Calculated properties

Formula & Symmetry & System & expt. & Theory & Cell volume per atom [Å³/atom] \\
\hline
WHfTe4 & P3m1 & at 2 GPa & - & rev-vdW-DF2 & 26 \\
tetragonal CaMgTe$_{2}$Se$_{8}$ & I$\bar{4}$, No. 82 & at a pressure of 8 GPa & - & DFT (PBEsol) & 23 \\
rutile iridium oxide & - & under uniaxial strain of -1% in the [001] direction & unstrained IrO2 (P42/mnm): volume 10.68 Å³/atom (diffraction) & DFT-LDA & 10 \\
tetragonal Mg$_{6}$ZnSn & P4/mmm, No. 123 & - & - & DFT (PBE) & 22 \\
rock salt titanium nitride & Fm$\bar{3}$m, No. 225 & - & volume 9.49 Å³/atom (diffraction) & DFT (PBEsol) & 9 \\
BaSrZr2O6 & Amm2 & -2.4% uniaxial strain along [001] & - & SevenNet-0 (machine-learned potential) & 15 \\
ZrPtS4 & P2/m & +2% uniaxial strain along [001] & - & MACE-MPA-0+D3(BJ) (machine-learned potential) & 20 \\
orthorhombic CsTiOSe & Pmm2, No. 25 & - & - & SevenNet-0 (machine-learned potential) & 28 \\
Pd2 S2 Se1 Te1 & No. 7 & +2.4% uniaxial strain along [001] & - & r2SCAN meta-GGA & 24 \\
tetragonal Cu$_{6}$TaNbS$_{8}$ & P$\bar{4}$2m, No. 111 & - & - & PET-OMAD-S (machine-learned potential) & 20 \\
tetragonal HfSn$_{3}$S$_{8}$ & P4/mmm, No. 123 & at a pressure of 5 GPa & - & DFT (PBEsol) & 20 \\
RuCo3 & P-6m2 & at 20 GPa & - & PET-OMat-S (machine-learned potential) & 11 \\
hexagonal AlB$_{7}$N$_{8}$ & P$\bar{6}$m2, No. 187 & at a pressure of 1.5 GPa & - & PET-OMat-S+D3(BJ) (machine-learned potential) & 10 \\
trigonal YScV$_{2}$O$_{6}$ & P$\bar{3}$m1, No. 164 & spin-paired calculation & - & DFT (PBE) & 12 \\
CoAl & P213 & +3% biaxial strain in the (111) plane & - & DFT (PBEsol) & 12 \\
monoclinic SnGe$_{3}$SSe$_{3}$ & Pm, No. 6 & under uniaxial strain of +3.6% in the [010] direction & - & DFT-LDA & 22 \\
rhombohedral NiHfO$_{3}$ & R3c, No. 161 & - & - & r2SCAN meta-GGA & 11 \\
hexagonal Zr$_{4}$ZnGeC$_{2}$ & P$\bar{6}$m2, No. 187 & - & - & PET-MAD-S 1.6 (machine-learned potential) & 17 \\
cubic La$_{2}$CoSnO$_{6}$ & Fm$\bar{3}$m, No. 225 & - & - & DFT (PBE) & 13 \\
monoclinic V$_{6}$CN$_{5}$ & P2/m, No. 10 & - & - & r2SCAN meta-GGA & 9 \\
ZrMoO5 & Pm & - & - & DFT (PBEsol) & 14 \\
rock salt lead selenide & - & - & volume 28.71 Å³/atom (diffraction) & PBE+SOC & 30 \\
monoclinic Zn$_{2}$PbSn & Pm, No. 6 & - & - & DFT (PBE) & 23 \\
monoclinic Cu$_{2}$ScAlO$_{4}$ & C2/m, No. 12 & under uniaxial strain of -0.5% in the [010] direction & - & DFT (PBEsol) & 11 \\
rhombohedral Li$_{2}$Mn$_{3}$GaO$_{8}$ & R$\bar{3}$m, No. 166 & at a pressure of 4 GPa & - & DFT (PBEsol) & 9 \\
NbMoS2Se2 & Pm & - & - & PBE+D3(BJ) & 19 \\
tetragonal KLaZr$_{2}$O$_{6}$ & I$\bar{4}$2m, No. 121 & at a pressure of 4.5 GPa & - & DFT (PBE) & 14 \\
cubic sodium oxide & Pn$\bar{3}$m, No. 224 & - & Na2O (Fm-3m): volume 14.25 Å³/atom (diffraction) & DFT (PBE) & 22 \\
TiMo4Cr3N8 & P3m1 & -4.5% biaxial strain in the (0001) plane & - & MACE-MPA-0 (machine-learned potential) & 9 \\
Al2SeS & P21/m & - & - & DFT-LDA & 22 \\
monoclinic PbGe$_{3}$ & C2/m, No. 12 & - & - & DFT-LDA & 27 \\
19H-SiC & P3m1 & - & volume 10.34 Å³/atom (diffraction) & DFT (PBE) & 10 \\